First-principles data

tetragonal ordered V2Mo0.25W0.75Ni in No. 139 was studied in HSE12 (remark: doubtful: the cells may be in different spin or electronic states, so their differences needn't come from the stated change), where its electronic density of states near the Fermi level (within about 0.4 eV) equals 0.690 states/eV per atom.
Within PET-OMat-S (machine-learned potential), TaMo4Se10 in P1 (remark: doubtful: it includes the strain energy of another functional's geometry) is found to have a heat of formation of -0.70 eV/atom.
The (101) surface plane of body-centered tetragonal Sn in No. 139 (slab thickness = 12.8 Å) was studied in WC (remark: doubtful: it includes the strain energy of another functional's geometry), where its surface energy γ equals 0.48 J m⁻². Measurements on Sn (I41/amd) find a mean surface energy of 0.673 J/m² (at melting point, in vacuum, zero creep).
Within HSE06 hybrid DFT, a Sn-on-Pb substitution (Sn(Pb)) in hexagonal CsPbCO3F in No. 187 (1/6 substitution) (remark: doubtful: the cell's symmetry or starting geometry may have kept it from a lower structure) is found to have a calculated largest gap near EF of 4.207 eV and a calculated HOMO-LUMO gap of 4.207 eV. When undoped CsPbCO3F (P-6m2) is measured, the band gap is 4.15 eV.